Calculated properties

GGA-PBEsol run on Mg2ZrTiO6 in I4/m finished: computed smallest direct gap = 2.534 eV
GGA-PBEsol run on Mg2SSe in P3m1 finished: computed smallest direct gap = 2.700 eV
GW (G₀W₀@LDA) run on LiZnF3 in Pm-3m finished: computed smallest direct gap = 3.076 eV
SCAN run on VFeBi in F-43m finished: computed smallest direct gap = 1.269 eV
GGA-PBEsol run on 2H-CuGaO2 in P63/mmc, +3% biaxial strain in the (0001) plane finished: computed smallest direct gap = 1.438 eV [expt.: unstrained CuGaO2 (Pna21): band gap = 1.47 eV (powder, diffuse reflectance absorption edge)]
HSE06@PBE run on Ga2AlP2As in P3m1, under 4 GPa finished: computed smallest direct gap = 2.565 eV
GW (G₀W₀@PBE) run on RbCdF3 in Pm-3m, on the lattice of CsCdF3 finished: computed smallest direct gap = 7.133 eV
HSE06 hybrid DFT run on Cd2SnGeO6 in R3, constrained to the Zn2SnGeO6 lattice finished: computed smallest direct gap = 2.998 eV
PBE0@PBE run on 4H-silicon carbide in P63mc, +2% isotropic strain within the (11-20) plane finished: computed smallest direct gap = 4.873 eV [expt.: unstrained SiC (3C, F-43m): smallest direct gap = 6.0 eV (298 K)]
revPBE run on LaSb5O12 in R-3m, -1.2% isotropic strain within the (0001) plane finished: computed smallest direct gap = 2.603 eV
RPBE+D3 run on AlBNAs in R3m finished: computed smallest direct gap = 0.685 eV
PBE+SOC run on HgSnS2, two-dimensional structure finished: computed smallest direct gap = 0.449 eV